Calculated properties

ScIn2GaO6 [R3], -1.2% (0001) biaxial strain by DFT-PBE => computed minimum direct energy gap 2.479 eV
InGaAlSb3 [P3m1] by DFT-PBEsol => bulk modulus 48 GPa
Nb3Mo3Al2 [R32], -1% (0001) biaxial strain by DFT-PBEsol => length of lattice vector a 7.051 Å, c-axis length 8.771 Å, calculated density 8.187 g/cm^3, mean nearest-neighbor separation 2.574 Å, shortest Mo–neighbor distance in the first coordination shell 2.506 Å, longest Mo bond length in the first coordination shell 3.099 Å
HfMoN2 [P-6m2], -1% uniaxial deformation along [1-100] by MACE-MPA-0 (machine-learned potential) => strain energy 1.155 meV/atom, uniaxial stress (tension positive) -3.413 GPa
VSnAs2Cl2 [P2/m], at 1.5 GPa by DFT (LDA) => N(E) within ~0.2 eV of E_F 0.569 states/eV per atom, electron spin polarization in an energy window around E_F 27.47 %, largest atomic spin magnetic moment 0.449 μ_B
ordered In0.5Al0.5BN2 [P3m1] by DFT-PBE (remark: without LO-TO splitting) => highest Γ-point phonon frequency 1126 cm-1
zinc-blende GaN [F-43m] by PET-OMAD-S (machine-learned potential) => atomic volume 11.4 Å3/atom [expt.: GaN (P63mc): volume 11.52 Å³/atom (diffraction)]
Mg3FeSi2O8 [Pmc21], +0.75% uniaxial strain along [010] by DFT-PBEsol => total magnetic moment per atom 0.29 μB/atom